Bulk modulus: calculated and measured

InTe (I4/mcm)
- calculated, PBEsol: 26.22 GPa
- calculated, LDA: 29.98 GPa
- experiment: 28.7 GPa (high-pressure diffraction)

Ba (Im-3m)
- calculated, rVV10: 10.1 GPa
- calculated, HSE06: 8.45 GPa
- calculated, r2SCAN: 8.5 GPa
- calculated, PBEsol: 9.27 GPa
- calculated, PBE: 8.81 GPa
- calculated, r2SCAN0: 8.96 GPa
- calculated, LDA: 10.34 GPa
- calculated, optB86b-vdW: 9.51 GPa
- experiment: 9.575 GPa (bcc, adiabatic)

pyrochlore Lu2Ir2O7
- calculated, r2SCAN: 226 GPa
- experiment: 210.4 GPa (pyrochlore, powder, 300 K, high-pressure synchrotron XRD)

face-centered cubic Pt
- calculated, BLYP: 199 GPa
- calculated, PET-OMAD-S (machine-learned potential): 263.6 GPa
- calculated, PET-OMAD, Reuss's bound at 300 K, on a structure that the potential relaxed and DFT didn't: 258 GPa
- calculated, PBEsol: 290.2 GPa
- calculated, PBE: 250 GPa
- calculated, SCAN: 295.2 GPa
- calculated, LDA: 308.5 GPa
- calculated, r2SCAN: 272.8 GPa
- experiment: 288.4 GPa (extrapolated to 0 K)
- experiment: 282.7 GPa (298 K)

GdS (Fm-3m)
- calculated, r2SCAN: 94 GPa
- experiment: 120 GPa

alpha-SnO
- calculated, r2SCAN+U+rVV10: 46.2 GPa
- calculated, PBEsol: 41 GPa
- calculated, rVV10: 39.29 GPa
- calculated, LDA: 46.31 GPa
- calculated, r2SCAN+rVV10: 46 GPa
- calculated, r2SCAN: 37 GPa
- calculated, rev-vdW-DF2: 39.27 GPa
- calculated, optB86b-vdW: 43.18 GPa
- experiment: 35 GPa (powder, energy-dispersive X-ray diffraction under pressure)

NaAlSi2O6 jadeite
- calculated, PBE: 123 GPa
- calculated, r2SCAN: 139 GPa
- calculated, r2SCAN+rVV10: 142 GPa
- experiment: 143 GPa (single crystal, single-crystal sound velocities)
- experiment: 141.7 GPa (clinopyroxene, 300 K, isothermal)
- experiment: 126 GPa (jadeite, adiabatic)
- experiment: 129.2 GPa (jadeite, 300 K, isothermal, K' fixed at 4, X-ray compression)

TbN (Fm-3m)
- calculated, LDA: 185 GPa
- calculated, HSE06: 171 GPa
- calculated, B3LYP: 162 GPa
- calculated, vdW-DF2: 147 GPa
- calculated, r2SCAN+rVV10: 175 GPa
- calculated, r2SCAN: 171 GPa
- calculated, HSEsol: 181 GPa
- calculated, PBEsol: 173 GPa
- experiment: 176 GPa (high-pressure X-ray powder diffraction to 43 GPa)

B-type Tm2O3
- calculated, r2SCAN: 172 GPa
- experiment: 169 GPa (powder, pressure-volume equation of state)

Ti (Im-3m)
- calculated, EAM (force field): 112.9 GPa
- calculated, r2SCAN: 101.2 GPa
- calculated, r2SCAN+rVV10: 102.4 GPa
- calculated, SevenNet-0 (machine-learned potential): 93.48 GPa
- experiment: 89.6 GPa (β, adiabatic, just above the α-β transformation temperature)

post-perovskite NaMgF3
- calculated, r2SCAN: 72 GPa
- calculated, r2SCAN+rVV10: 75 GPa
- calculated, AFQMC on the volume (with the RPA's size correction and r2SCAN's curve): 67 GPa
- experiment: 54 GPa (powder, high-pressure XRD equation of state extrapolated to zero pressure)

LiB (P63/mmc)
- calculated, PBE: 71 GPa
- calculated, r2SCAN+rVV10: 73 GPa
- calculated, r2SCAN: 72 GPa
- experiment: 48 GPa

CoCO3 (R-3c)
- calculated, PBE+U, Reuss's bound, as under hydrostatic pressure: 109 GPa
- calculated, vdW-DF2, Reuss's bound, as under hydrostatic pressure: 107 GPa
- calculated, HSE06: 128 GPa
- calculated, PBE: 115.9 GPa
- calculated, PBEsol: 128 GPa
- calculated, PBE0: 129 GPa
- calculated, r2SCAN: 136 GPa
- calculated, CHGNet 0.3.0 (machine-learned potential): 51.99 GPa
- experiment: 125 GPa

Ca(N3)2 (Fddd)
- calculated, r2SCAN+rVV10: 55 GPa
- calculated, PBEsol: 50.31 GPa
- calculated, r2SCAN: 52 GPa
- calculated, HSE06: 46.83 GPa
- calculated, PET-OMAD-S (machine-learned potential): 46.81 GPa
- experiment: 31 GPa

Ni2B (I4/mcm)
- calculated, PBE: 252 GPa
- calculated, HSE06: 270 GPa
- calculated, r2SCAN: 277 GPa
- calculated, PET-OMAD-S (machine-learned potential): 265.1 GPa
- calculated, r2SCAN+rVV10: 284 GPa
- calculated, PBEsol: 278.4 GPa
- experiment: 236.8 GPa (powder, high-pressure X-ray diffraction)

Ca2C3 (C2/m)
- calculated, r2SCAN: 85 GPa
- calculated, r2SCAN+rVV10: 88 GPa
- calculated, PBEsol: 85.81 GPa
- experiment: 84 GPa (monoclinic C2/m, synchrotron powder XRD on decompression)